Simulation summary

Q: What does PBE give for CaBPF10 (space group No. 189)?
A: The average electron effective mass is 0.78 mₑ.

Q: What does RPBE give for GeSi5N8 (space group R-3m)?
A: The theoretical direct band gap is 2.529 eV.

Task: estimate the r2SCAN+D3(BJ) result for CdI2-type MgI2 (space group No. 164).
Answer: m_h* (harmonic average over directions) 0.760 mₑ

Q: What does PBEsol give for Hg4Zn2Se3Te3 (space group No. 6)?
A: The formation energy from the elements is -0.26 eV per atom.

Task: estimate the PBE result for strontium molybdenum manganese oxide (Sr2MoMnO6) (space group No. 123) (remark: doubtful).
Answer: net magnetic moment μ 0.27 μB per atom

Q: What does MACE-MPA-0 (machine-learned potential) give for Zn2SSe (space group No. 156) (+1% biaxial strain in the (0001) plane)?
A: The E_strained − E_unstrained is 1.747 meV/atom and the average in-plane stress (tensile positive) is 1.254 GPa.

Q: What does r2SCAN give for LaRhSn3 (space group I4mm)?
A: The volume is 25.1 Å³ per atom.

Q: What does PBE0+D3(BJ) give for indium scandium aluminum oxide (InScAl2O6) (space group No. 14)?
A: The theoretical direct band gap is 4.993 eV.

Task: estimate the PBE result for SrHfSb2Te2 (space group No. 99).
Answer: lowest optical phonon frequency at Γ (imaginary shown as negative) 44.40 1/cm

Q: What does SevenNet-l3i5 (machine-learned potential) give for intermetallic Fe2IrGa (space group No. 225)?
A: The lowest optical phonon frequency at Γ (imaginary shown as negative) is 80.45 1/cm.

Q: What does HSE06 give for BN (space group Fm-3m)?
A: The theoretical direct band gap is 7.239 eV.
In the lab, BN (hexagonal (layered), P63/mmc) shows a smallest direct gap of 6.42 eV (film, 300 K, photocurrent excitation spectroscopy).

Task: estimate the PBEsol result for Mo2O3Se3 (space group Cmm2) (at 4 GPa).
Answer: volume 20.5 Å³ per atom

Q: What does PBE give for cubic LaFeO3 (space group No. 221)?
A: The lattice parameter along the a axis is 3.880 Å, the mass density is 6.900 g/cc, the mean NN distance is 2.101 Å, the minimum first-shell coordination distance d_min of O is 1.940 Å and the maximum distance from O to its first-shell neighbors is 1.940 Å.
In experiments on LaFeO3 (orthorhombic perovskite, Pbnm, Pnma), the density is 6.705 g/cm³ (powder, XRD Rietveld refinement).

Task: estimate the PBE result for Cd2SeTe (space group No. 160) (-1.2% biaxial strain in the (0001) plane) (remark: without LO-TO splitting).
Answer: maximum zone-center phonon frequency (no LO-TO splitting) 165 1/cm

Task: estimate the rev-vdW-DF2 result for PtPdSi (space group F-43m) (-1.5% uniaxial strain along [001]).
Answer: volume 15.6 Å³ per atom

Q: What does PW91 give for intermetallic Pt6Au5Zn (space group No. 187) (+1.6% biaxial strain in the (10-10) plane)?
A: The theoretical energy band gap is 0.00 eV.

Task: estimate the PET-OMat-S (machine-learned potential) result for WSiC2 (space group P3m1) (P3m1 order with 25% unlike pairs).
Answer: energy difference ΔE with respect to the P63mc ordered configuration -74.53 meV/atom

Task: estimate the PBE result for CdHfNSb (space group No. 156).
Answer: mass density 7.041 g/cc, mean NN distance 2.273 Å, lattice parameter along the a axis 4.171 Å, unit cell dimension c 6.678 Å and d_avg (Hf site to first-shell neighbours) 1.924 Å

Q: What does PBEsol give for intermetallic ScNb3 (space group No. 10)?
A: The minimum first-shell coordination distance d_min of Nb is 2.801 Å and the maximum distance from Nb to its first-shell neighbors is 3.582 Å.

Task: estimate the r2SCAN result for cubic SrTiO3 (space group Pm-3m) (remark: without LO-TO splitting).
Answer: maximum zone-center phonon frequency (no LO-TO splitting) 540 1/cm
Measurements on it find a highest zone-centre phonon of 546 cm⁻¹ (cubic perovskite, earlier experimental reports).

Task: estimate the PBE result for calcium strontium titanium oxide (CaSrTi2O6) (space group No. 123) (remark: doubtful: it includes the strain energy of another functional's geometry).
Answer: formation energy from the elements -3.10 eV per atom

Q: What does rigid-ion Morse (force field) give for tin oxide (SnO2) (space group No. 181)?
A: The volume is 24.0 Å³ per atom.
As measured, SnO2 (P42/mnm) has a volume of 11.91 Å³/atom (diffraction).

Q: What does PBEsol give for SnSi2O6 (space group C2)?
A: The minimum first-shell coordination distance d_min of O is 1.621 Å and the maximum distance from O to its first-shell neighbors is 1.637 Å.

Q: What does revPBE give for intermetallic TiWNi2 (space group No. 123) (remark: doubtful: it includes the strain energy of another functional's geometry)?
A: The formation energy from the elements is -0.09 eV per atom.

Q: What does optB88-vdW give for magnesium aluminum antimonide (Mg14AlSb) (space group No. 187)?
A: The average DOS within approximately ±0.4 eV of the Fermi level is 0.402 states/eV per atom.

Task: estimate the LDA result for hafnium titanium carbide (Hf3Ti3C4) (space group No. 156).
Answer: average DOS within approximately ±0.2 eV of the Fermi level 0.403 states/eV per atom

Task: estimate the PBEsol result for aluminum gallium nitride (AlGa2N3) (space group No. 44) (+1.5% biaxial strain in the (001) plane, other dimensions held) (remark: without LO-TO splitting).
Answer: maximum zone-center phonon frequency (no LO-TO splitting) 667 1/cm

Q: What does PBE give for WCrO6 (space group P4/mmm)?
A: The mass density is 5.278 g/cc, the mean NN distance is 1.848 Å, the lattice parameter along the a axis is 3.750 Å, the unit cell dimension c is 7.423 Å and the average distance from the Cr site to its 6 nearest neighbors is 1.851 Å.

Q: What does PBE give for HfTaC (space group P3m1)?
A: The formation energy from the elements is -0.63 eV per atom.

Q: What does revPBE give for intermetallic HfFe2 (space group No. 227)?
A: The formation energy from the elements is -0.34 eV per atom.

Q: What does PET-OMAD-S (machine-learned potential) give for SiGe2 (space group No. 58) (remark: doubtful: it relaxed to a cell whose proportions differ from the given one's by over 8%)?
A: The volume is 17.8 Å³ per atom.

Q: What does PBE give for H4PF (space group P63mc)?
A: The mass density is 0.920 g/cc, the mean NN distance is 1.493 Å, the lattice parameter along the a axis is 5.182 Å, the unit cell dimension c is 8.382 Å and the average distance from the P site to its 4 nearest neighbors is 1.450 Å.